First-principles data

crystal & space group & case & theory & remark & result & measured \\
\hline
NaYbS$_{2}$ & R$\bar{3}$m & - & DFT-PBE & - & atomic volume 22.5 A^3/atom & volume = 22.07 Å³/atom (diffraction) \\
ZnAs2 & P21/c & on the r2SCAN structure & evGW0 & - & calculated VBM–CBM gap 1.07 eV & band gap = 0.92 eV \\
gamma′-Ni$_{3}$Al & - & - & DFT-r2SCAN & - & longitudinal velocity of sound 6.63 km/s; transverse sound velocity 3.64 km/s; T$_{D}$ 533 K & Debye temperature = 462 K (from elastic constants, from measured elastic constants) \\
CaTe$_{2}$O$_{5}$ & P2$_{1}$/c & - & r²SCAN0 & of the electrons alone, at long wavelengths & RI 1.80; birefringence magnitude 0.142 & - \\